ordered Si0.5Ge0.5NF (No. 65), P = 4.5 GPa by PBE+D3(BJ) -> unit cell dimension a 5.806 Å, cell length b 7.130 Å, unit-cell edge length c 2.835 Å, density ρ 4.718 g cm⁻³, avg. NN distance rNN 1.867 Å, longest N–X distance (X = first-shell neighbor) 1.810 Å
VTi2NbSi8 (Amm2), on the lattice of HfTi2NbSi8 by DFT-PBEsol -> calculated Eg 0.0 eV
Rb2TeBrF6 (Fm-3m) by DFT-PBEsol -> cell volume per atom 24 Å³/atom
Au4InBi (No. 187), P = 8 GPa by rSCAN -> cell volume per atom 19 Å³/atom
ordered Ga0.5Al0.5As (No. 26) by HSE06@PBE -> calculated Eg 1.7 eV
B2 CoAl (No. 221), +2.25% uniaxial deformation along [001] by DFT-PBE -> density of states N(E) averaged over approximately EF ± 0.2 eV 0.423 states/eV per atom
ordered Zr0.5Ti0.5VN2 (No. 10), +1.2% isotropic strain within the (001) plane by MACE-MPA-0 (machine-learned potential) -> cell volume per atom 10 Å³/atom
Ba2CeTiO6 (No. 123) by DFT-HSE06 -> calculated Eg^dir 4.012 eV
4H-CdI2 by DFT-HSE06 -> calculated Eg 3.1 eV; vs measured: band gap 3.2 eV (an indirect gap, at an unstated temperature, by optical absorption, on a single crystal)
Pd3P2S8 (P-3m1), -1% biaxial strain in the (0001) plane by PBE0@PBE -> calculated Eg^dir 3.445 eV
Li2MgTa2O7 (I4/mmm) by DFT-PBE -> cell volume per atom 12 Å³/atom
ordered SnS0.375Se0.375Te0.25 (No. 6) by optB88-vdW -> calculated Eg^dir 0.664 eV